Crystal	Symmetry	Case	Theory	Theoretical band-gap energy [eV]	experiment
vacancy-ordered double perovskite Cs₂SnCl₆	-	(001) plane strained biaxially by -1%	HSE06@PBE	3.93	unstrained Cs2SnCl6 (cubic vacancy-ordered perovskite, Fm-3m): optical gap 4.4 eV (powder, optical absorption)
GaAlN₂	P3m1	-	GW (G0W0@PBE)	4.10	-
Pb₂SeTe	P4mm	under uniaxial strain of -1% in the [001] direction	HSE06@PBE	0.58	unstrained PbSe0.5Te0.5 (alloy, Fm-3m): band gap 0.3 eV (300 K, optical gap)
Ba₃Mn₂O₈	R-3m	under uniaxial strain of +1.5% in the [0001] direction	HSE06 hybrid DFT	3.24	-
Zn₂As₂O₇	C2/m	-	PBE0@PBE	4.72	-
Zr₂SSe₂Te	P3m1	under uniaxial strain of -2% in the [1-100] direction	DFT (PBEsol)	0.00	-
NbWMoS₆	-	two-dimensional (2D) nanosheet	r2SCAN meta-GGA	0.00	-
β-LaSc3B4O12	R32	-3% uniaxial strain along [1-100], other dimensions held	DFT (PBE)	4.47	-